[PET-MAD-S 1.6+D3(BJ) (machine-learned potential)] S4 Sn1 Te1 (#10): volume per atom = 23.7 Å³/atom
[DFT (r2SCAN)] As4 Be1 Cd1 Sn2 (#82): volume per atom = 25.1 Å³/atom
[LAK] ferroelectric LiNbO3: volume per atom = 11.0 Å³/atom [lab value: volume 10.62 Å³/atom (293 K, diffraction)]
[DFT (r2SCAN)] Pt1 Si1 V1 (#62) (remark: not the ground state): volume per atom = 14.1 Å³/atom
[rMS-RPBEl] MgBi2O6 (C2/m): volume per atom = 14.5 Å³/atom
[hybrid DFT (HSE06)] ordered Mg0.5Zn0.5Hf0.25Zr1.75 (#107): volume per atom = 21.9 Å³/atom
[r2SCAN+D3(BJ)] S4 Se2 Sn2 Zr1 (#156), uniaxially strained by +3% along [11-20]: volume per atom = 24.2 Å³/atom
[DFT (PBEsol)] Ga5N2Sb3 (Imm2): volume per atom = 18.6 Å³/atom
[TM] Ac1 Cs2 La1 S3 Se1 (#6): volume per atom = 34.1 Å³/atom
[DFT (r2SCAN)] In4SnSb (P4mm): volume per atom = 27.8 Å³/atom
[hybrid DFT (HSE06)] Ga1 Hf1 Pd1 (#187): volume per atom = 17.2 Å³/atom [lab value: Ga1 Hf1 Pd1 (P-62c): volume 16.99 Å³/atom (293 K, diffraction)]
[DFT (PBEsol)] YSF (P4/nmm): volume per atom = 18.7 Å³/atom [lab value: YSF (P63/mmc): volume 19.88 Å³/atom (diffraction)]
[PET-OMat-S (machine-learned potential)] Ag1 Pd5 Te1 (#123): volume per atom = 17.6 Å³/atom
[MS-B86bl] AgY2 (P4/mmm): volume per atom = 27.3 Å³/atom
[HISS] AgCaYF6 (P3): volume per atom = 12.7 Å³/atom
[r2SCAN+D3(BJ)] Hg1 K1 Rb1 Te1 (#216): volume per atom = 36.7 Å³/atom